{"compound": "Mg₂SnPCl₃", "space_group": "P4/mmm, No. 123", "system": "S_P, 1 in 4", "method": "PW91", "density of states within about 0.4 eV of the Fermi energy [states/eV per atom]": 0.134}
{"compound": "VMoN₂", "space_group": "P-3m1, No. 164", "system": "Mo_V⁰, 36-atom cell", "method": "r2SCAN", "mean radial shift ⟨Δr⟩ of the defect's first neighbours (negative if inward) [Å]": 0.054, "largest host-atom relaxation distance [Å]": 0.055}
{"compound": "Na₂CdSnSe₄ (010) surface", "space_group": "C2/m, No. 12", "system": "6.0 Å film", "method": "PBEsol", "theoretical band gap E_g [eV]": 0.68}
{"compound": "HfSeTe", "space_group": "P3m1, No. 156", "system": "free-standing 2D crystal, 2 layers", "method": "LDA", "remark": "doubtful", "E_vac − E_F [eV]": 5.15}
{"compound": "2H-tantalum disulphide", "system": "free-standing 2D crystal, 1 layer", "method": "MS2", "remark": "doubtful: it includes the strain energy of another functional's geometry", "formation energy per atom [eV atom⁻¹]": -1.10}
{"compound": "VMo₃N₄", "space_group": "P-3m1, No. 164", "system": "Bᵢ⁰, 32-atom cell, from the pure elements", "method": "vdW-DF-C09", "remark": "doubtful: it includes the strain energy of another functional's geometry", "defect formation enthalpy ΔH_f [eV]": 4.13}
{"compound": "Zn₃Al₂S₆", "space_group": "R3, No. 146", "method": "HSEsol", "theoretical maximum gap around the Fermi energy [eV]": 3.767, "theoretical gap between the highest occupied and lowest unoccupied levels [eV]": 3.767}
{"compound": "Sr₃Zn₆Sb₂As₄", "space_group": "C2/m, No. 12", "method": "PET-OMAD-S (machine-learned potential)", "Voigt–Reuss–Hill shear modulus [GPa]": 27.18, "isotropic Young's modulus in the Voigt–Reuss–Hill (VRH) scheme [GPa]": 69.88, "ω_max(Γ) of the simulation cell [cm^-1]": 210.0, "mixing enthalpy with respect to P-3m1 SrZn₂Sb₂ and P-3m1 SrZn₂As₂ [meV/atom]": 8.855, "polycrystalline Poisson's ratio ν (Hill average)": 0.285, "longitudinal wave velocity of the polycrystalline aggregate [km s⁻¹]": 3.986}
{"compound": "Nb₂WMo₂", "space_group": "Fmm2, No. 42", "method": "PBE", "unit-cell parameter a [Å]": 3.209, "b-axis length [Å]": 4.556, "lattice constant c [Å]": 22.85, "ρ [g/cm^3]": 11.17, "mean nearest-neighbor separation [Å]": 2.743, "closest atom–atom distance [Å]": 2.711}
{"compound": "Ti₂CN (11-20) surface", "space_group": "R-3m, No. 166", "system": "7.5 Å film", "method": "LDA", "E_vac − E_F [eV]": 3.94}
{"compound": "Mg₂CdZnO₄", "space_group": "P4mm, No. 99", "system": "Vac_Zn⁰, 32-atom cell", "method": "PBEsol+D3(BJ)", "remark": "doubtful: the moment doesn't fit the electron count, so bands are partly filled on this k-mesh", "net spin magnetization integrated over the cell [Bohr magnetons]": 0.665, "maximum spin magnetic moment on a single atom [Bohr magnetons]": 0.194}
{"compound": "strontianite (strontium carbonate)", "space_group": "Pnma, No. 62", "lab value": "formation enthalpy -1218.7 kJ/mol (strontianite, 298 K)", "method": "MACE-MPA-0 (machine-learned potential)", "formation energy per atom [eV atom⁻¹]": -2.47}
{"compound": "rock salt magnesium telluride (110) surface", "system": "8.4 Å film", "method": "PBE0@PBE", "CBM depth below vacuum [eV]": 3.42}
{"compound": "YNi₂Si₂", "space_group": "I4/mmm, No. 139", "method": "PBEsol", "density of states within about 0.2 eV of the Fermi energy [states/eV per atom]": 0.606}
{"compound": "pyrite titanium(IV) oxide", "lab value": "TiO2 (rutile, P42/mnm): density 4.25 g/cm³", "method": "PBEsol", "ρ [g/cm^3]": 4.654, "mean nearest-neighbor separation [Å]": 1.980, "unit-cell parameter a [Å]": 4.849, "mean interatomic distance between titanium and its 6 nearest neighbouring atoms [Å]": 1.980}
{"compound": "In₆As₅P", "space_group": "Cm, No. 8", "method": "MS2", "theoretical band gap E_g [eV]": 0.00}
{"compound": "ordered W₀.₅Mo₀.₅S₂", "space_group": "Pm, No. 6", "system": "free-standing 2D crystal, 2 layers", "method": "PBE+D3(BJ)", "remark": "doubtful", "CBM depth below vacuum [eV]": 4.12}
{"compound": "ordered ZnSe₀.₇₅S₀.₂₅", "space_group": "P-43m, No. 215", "method": "HSE06", "remark": "doubtful: it includes the strain energy of another functional's geometry", "mixing enthalpy with respect to F-43m ZnSe and F-43m ZnS [meV/atom]": 6.271}
{"compound": "PbSi₁₁", "space_group": "P3m1, No. 156", "system": "B_Si (site 5 of 11), 1 in 44", "method": "PBE", "density of states within about 0.4 eV of the Fermi energy [states/eV per atom]": 0.060}
{"compound": "ordered PbS₀.₅Se₀.₅", "space_group": "P3m1, No. 156", "system": "S_Se⁰, 36-atom cell", "lab value": "undoped PbS0.5Se0.5 (alloy, Fm-3m): band gap 0.33 eV (300 K)", "method": "HSE06", "theoretical maximum gap around the Fermi energy [eV]": 1.692, "theoretical gap between the highest occupied and lowest unoccupied levels [eV]": 1.692}
{"compound": "MoV₄Si₃", "space_group": "I4/mcm, No. 140", "method": "revTPSS", "density of states within about 0.4 eV of the Fermi energy [states/eV per atom]": 0.710}
{"compound": "TiVC₂ (110) surface", "space_group": "P4/mmm, No. 123", "system": "8.4 Å film", "method": "PBEsol", "mean nearest-neighbor separation [Å]": 2.038, "z_max − z_min of the slab's atomic positions [Å]": 6.410, "closest atom–atom distance [Å]": 1.922}
{"compound": "Al₂CS (11-20) surface", "space_group": "P3m1, No. 156", "system": "6.9 Å film", "method": "PBE", "theoretical smallest valence-to-conduction band gap at the same k-point [eV]": 1.639}
{"compound": "antimony orthophosphate (010) surface", "space_group": "P2₁/m, No. 11", "system": "18.2 Å film", "method": "r2SCAN", "remark": "doubtful: it includes the strain energy of another functional's geometry", "E_surf [J/m^2]": 0.16}
{"compound": "WMoSSe₃", "space_group": "Cm, No. 8", "system": "W_Mo⁰ (next to 3 S and 3 Se), 24-atom cell, from the pure elements", "method": "PBE", "remark": "doubtful: it includes the strain energy of another functional's geometry", "defect formation enthalpy ΔH_f [eV]": 0.21}
{"compound": "diniobium pentoxide (010) surface", "space_group": "Pmmn, No. 59", "system": "6.4 Å film", "lab value": "Nb2O5 (phase not stated): electron affinity 4.25 eV (from conduction band minimum versus vacuum)", "method": "PBE", "CBM depth below vacuum [eV]": 3.93}
{"compound": "PbSnSSe", "space_group": "R3m", "system": "(11-20) surface, 6.3 Å film", "method": "vdW-DF-cx", "valence band maximum below the vacuum level [eV]": 4.34}
{"compound": "InAlAsSb", "space_group": "R3m, No. 160", "system": "Al_In⁰, 28-atom cell, from the pure elements", "method": "r2SCAN", "remark": "doubtful: it includes the strain energy of another functional's geometry", "defect formation enthalpy ΔH_f [eV]": -0.22}
{"compound": "4H hexagonal metallic silver (0001) surface", "system": "16.3 Å film", "method": "PW91", "density of states within about 0.2 eV of the Fermi energy [states/eV per atom]": 0.286}
{"compound": "SnSiGe2", "space_group": "R3m", "system": "neutral Sn vacancy, 28-atom cell", "method": "r2SCAN", "density of states within about 0.4 eV of the Fermi energy [states/eV per atom]": 0.232}
{"compound": "lithium aluminum tetrafluoride (110) surface", "space_group": "P-43m, No. 215", "system": "8.8 Å film", "method": "PBEsol", "mean nearest-neighbor separation [Å]": 1.717, "z_max − z_min of the slab's atomic positions [Å]": 8.595, "closest atom–atom distance [Å]": 1.663}
{"compound": "ordered Ga₀.₇₅Al₀.₂₅As (11-20) surface", "space_group": "P3m1, No. 156", "system": "10.0 Å film", "method": "PBE", "remark": "doubtful: it includes the strain energy of another functional's geometry", "E_surf [J/m^2]": 0.52}